Formula, Symmetry, Case, Functional, Volume [Å³ per atom], experimental value
RhPCl2, P3m1, -, HSE06+D3(BJ), 19.1, -
wurtzite H4NF, -, pressure: 9 GPa, r²SCAN, 7.5, H4NF (P63mc) at ambient pressure: volume 10.17 Å³/atom (diffraction)